Computed values

Formula; Space group; Case; measured; Theory; Remark; Highest-frequency Γ mode without LO–TO splitting [1/cm]
wolframite-type MgMoO4; -; at 2 gigapascals; -; DFT (PBEsol); without LO-TO splitting; 894
Bi2Ga2AlSb5; R3m; -; -; PET-OMAD-S (machine-learned potential); without LO-TO splitting; 307
anhydrite (CaSO4); -; -; highest zone-centre phonon 1160 cm⁻¹ (Raman); r2SCAN meta-GGA; without LO-TO splitting; 1152
rhombohedral WS2; -; shear strain of +2.4% between the [11-20] and [1-100] directions; unstrained WS2 (P63/mmc): highest zone-centre phonon 438.3 cm⁻¹ (powder, 300 K, infrared reflectance); DFT-LDA; without LO-TO splitting; 436
MgGaTlSe2Te2; C2; shear strain of +1.5% between the [001] and [010] directions; -; DFT (PBEsol); without LO-TO splitting; 256
Zn2OCl2; P-3m1; -; -; PBEsol+D3; without LO-TO splitting; 402
MgCuAl; Imma; at 10 GPa; -; r2SCAN meta-GGA; without LO-TO splitting; 512
Ga3P2N; P3m1; -; -; DFT (PBEsol); without LO-TO splitting; 572
Ca2AgAuO4; C2/m; -; -; CAM-B3LYP; without LO-TO splitting; 601
MnAg2AuS4; I-42m; +0.5% (001) biaxial strain; -; r2SCAN meta-GGA; without LO-TO splitting; 357
β-BiAsO4; -; -; -; PET-MAD-S 1.6 (machine-learned potential); without LO-TO splitting; 797
Ti3SSe5; P3m1; -; -; rVV10; without LO-TO splitting; 328
Mg3PCl3; Pm-3m; -; -; DFT (PBEsol); without LO-TO splitting; 334
ordered VNi2Al1.5Ga1.5; I4/mmm; -; -; r2SCAN meta-GGA; without LO-TO splitting; 343
Ti4CdAg; P4/mmm; -; -; DFT (PBEsol); without LO-TO splitting; 282
ordered In0.4Ga0.2Al0.4Sb; Imm2; -; -; DFT (PBEsol); without LO-TO splitting; 317